DFT results

Sc2InN3 (C2/m), C substituting for N (next to 1 In and 5 Sc), 16.7% C by PBE => cell parameter a 16.96 angstrom, b lattice parameter 3.266 angstrom, lattice constant c 5.609 angstrom, mean dopant-site bond length (CN = 6) 2.317 angstrom, relative change in mean atomic volume 1.960 %
tetragonal ordered Sn0.25Si0.75 (P-4m2), Ga_Sn, 1-in-8 replacement by r²SCAN => cell parameter a 4.007 angstrom, lattice constant c 5.738 angstrom, mean dopant-site bond length (CN = 4) 2.406 angstrom, relative change in mean atomic volume -1.488 %
rhombohedral Fe3Co (R-3m) by LDA => cell parameter a 7.790 angstrom, lattice constant c 2.395 angstrom
D03 Fe3Si by LDA => cell parameter a 5.469 angstrom; vs expt.: a = 5.655 Å (BiF3 type (D03))
Zn2SSe (P3m1) by PBEsol => cell parameter a 3.877 angstrom, lattice constant c 6.372 angstrom, volumetric mass density 4.842 g cm⁻³, avg. NN distance r_NN 2.349 angstrom, shortest interatomic contact 2.319 angstrom
hexagonal TaCuS2 (P63mc), vanadium replacing Ta, 1-in-8 replacement by PBE => cell parameter a 3.366 angstrom, lattice constant c 13.30 angstrom, mean dopant-site bond length (CN = 6) 2.439 angstrom, relative change in mean atomic volume -0.870 %
orthorhombic HfGeO4 (Cmmm), Al_Ge, 1-in-4 replacement by PBE => cell parameter a 6.567 angstrom, b lattice parameter 6.700 angstrom, lattice constant c 3.085 angstrom, mean dopant-site bond length (CN = 6) 1.975 angstrom, relative change in mean atomic volume -0.032 %
Ge2SiC3 (Cm) by r²SCAN => cell parameter a 10.52 angstrom, b lattice parameter 3.183 angstrom, lattice constant c 4.637 angstrom
monoclinic NaSi (C2/c) by PBEsol => cell parameter a 11.95 angstrom, b lattice parameter 6.410 angstrom, lattice constant c 10.93 angstrom; vs expt.: a = 12.16, b = 6.55, c = 11.14 Å (powder XRD, on the paper's own axes)
tetragonal KLaFeTaO6 (P4mm), N_O (site 1 of 4), with 16.7% nitrogen by PBEsol (remark: not the ground state) => cell parameter a 3.928 angstrom, lattice constant c 7.758 angstrom, mean dopant-site bond length (CN = 2) 2.000 angstrom, relative change in mean atomic volume -1.679 %
beta-GaS by PBE+D3(BJ) => cell parameter a 3.606 angstrom, lattice constant c 15.46 angstrom; vs expt.: a = 3.587, c = 15.492 Å (hexagonal)
monoclinic ordered Sn0.5Si0.5O2 (P2) by r²SCAN => cell parameter a 5.114 angstrom, b lattice parameter 5.654 angstrom, lattice constant c 9.742 angstrom, volumetric mass density 3.738 g cm⁻³, avg. NN distance r_NN 1.704 angstrom, conventional unit cell angle β 94.16 deg
trigonal InAl2P2As (P3m1) by PBEsol => cell parameter a 4.003 angstrom, lattice constant c 9.865 angstrom, volumetric mass density 3.707 g cm⁻³, avg. NN distance r_NN 2.429 angstrom, shortest interatomic contact 2.376 angstrom
wurtzite ZnTe (P63mc), Ga substituting for Zn, under +1% of biaxial strain in the (0001) plane, 12.5% Ga by PBE => cell parameter a 4.403 angstrom, lattice constant c 7.169 angstrom, mean dopant-site bond length (CN = 4) 2.802 angstrom, relative change in mean atomic volume 0.839 %
cubic ordered Ca0.25Sr0.75 (Pm-3m) by PBE => cell parameter a 5.906 angstrom, volumetric mass density 2.442 g cm⁻³, avg. NN distance r_NN 4.176 angstrom, shortest interatomic contact 4.176 angstrom
delta-TiH2 (Fm-3m), O_H, 1-in-16 replacement by r²SCAN => cell parameter a 4.458 angstrom, mean dopant-site bond length (CN = 4) 1.946 angstrom, relative change in mean atomic volume 3.331 %
rhombohedral ordered Sn0.5Si0.5C (R3m) by PBE => cell parameter a 3.349 angstrom, lattice constant c 16.50 angstrom, volumetric mass density 5.309 g cm⁻³, avg. NN distance r_NN 1.963 angstrom, shortest interatomic contact 1.862 angstrom
cubic PdSe2 (Pa-3), Br_Se, 1-in-16 replacement by r²SCAN => cell parameter a 6.247 angstrom, mean dopant-site bond length (CN = 4) 2.777 angstrom, relative change in mean atomic volume 0.450 %
tetragonal ordered Hf0.5Ti0.5N (P4/mmm) by PBEsol => cell parameter a 3.098 angstrom, lattice constant c 4.364 angstrom, volumetric mass density 10.09 g cm⁻³, avg. NN distance r_NN 2.182 angstrom, shortest interatomic contact 2.182 angstrom
monoclinic ordered WS1.25Se0.75 (Cm) by PBE+D3(BJ) => cell parameter a 12.87 angstrom, b lattice parameter 6.403 angstrom, lattice constant c 5.544 angstrom, volumetric mass density 8.599 g cm⁻³, avg. NN distance r_NN 2.438 angstrom, conventional unit cell angle β 106.7 deg
orthorhombic TiIrO4 (Cmmm) by r²SCAN => cell parameter a 6.424 angstrom, b lattice parameter 6.460 angstrom, lattice constant c 3.065 angstrom
monoclinic ordered BiSbS0.5Te2.5 (Cm), Sn_Sb (site 1 of 2), 1-in-6 replacement by r2SCAN+D3(BJ) => cell parameter a 7.392 angstrom, b lattice parameter 4.264 angstrom, lattice constant c 20.50 angstrom, mean dopant-site bond length (CN = 6) 3.084 angstrom, relative change in mean atomic volume -0.325 %
TiMoCS (P-6m2), P substituting for S (next to 6 Mo), 25% P by PBE => cell parameter a 3.206 angstrom, lattice constant c 11.34 angstrom, mean dopant-site bond length (CN = 6) 2.535 angstrom, relative change in mean atomic volume -0.619 %
trigonal ordered Ge0.375Si0.625 (P3m1) by PBE => cell parameter a 3.926 angstrom, lattice constant c 12.97 angstrom
trigonal TiSnS4 (P-3m1), Bi_S (next to 3 Ti), -1.2% biaxial strain in the (0001) plane, 1/16 doping by PBE+D3(BJ) => cell parameter a 3.488 angstrom, lattice constant c 11.61 angstrom, mean dopant-site bond length (CN = 3) 2.989 angstrom, relative change in mean atomic volume 1.486 %
CdCr2Se4 (I41/amd), Ga substituting for Cd, 1 in 4 by r²SCAN => cell parameter a 7.624 angstrom, lattice constant c 10.79 angstrom, mean dopant-site bond length (CN = 4) 2.486 angstrom, relative change in mean atomic volume -0.770 %
O1-CoO2 by r2SCAN+D3(BJ) => cell parameter a 2.782 angstrom, lattice constant c 4.278 angstrom, volumetric mass density 5.267 g cm⁻³, avg. NN distance r_NN 1.857 angstrom, average spacing between neighboring layers 4.278 angstrom; vs expt.: a = 2.822, c = 4.29 Å (powder, in situ X-ray diffraction)
monoclinic ordered SnS0.75Se1.25 (Cm) by PBE+D3(BJ) => cell parameter a 24.62 angstrom, b lattice parameter 3.777 angstrom, lattice constant c 6.536 angstrom, conventional unit cell angle β 105.3 deg
tetragonal HgBrI (P-4m2), Te_Br, with 12.5% tellurium by PBE+D3(BJ) => cell parameter a 4.341 angstrom, lattice constant c 11.63 angstrom, mean dopant-site bond length (CN = 2) 2.719 angstrom, relative change in mean atomic volume -0.079 %
monoclinic NaOH, F_O, 12.5% F doping, +0.75% biaxial strain in the (010) plane by PBEsol => cell parameter a 3.432 angstrom, b lattice parameter 3.362 angstrom, lattice constant c 5.697 angstrom, d_avg (doped site to nearest atom) 1.525 angstrom, relative change in mean atomic volume 0.000 %
Ga (Cmce), Pb substituting for Ga, under +2.4% of biaxial strain in the (100) plane, 3.12% Pb by PBE => cell parameter a 4.628 angstrom, b lattice parameter 7.944 angstrom, lattice constant c 4.685 angstrom, mean dopant-site bond length (CN = 7) 2.996 angstrom, relative change in mean atomic volume 2.718 %
hexagonal ordered In0.5Ga0.5Se (P63mc), ε_biaxial = -1.5%, strain plane (0001) by PBE+D3(BJ) => cell parameter a 3.831 angstrom, lattice constant c 16.52 angstrom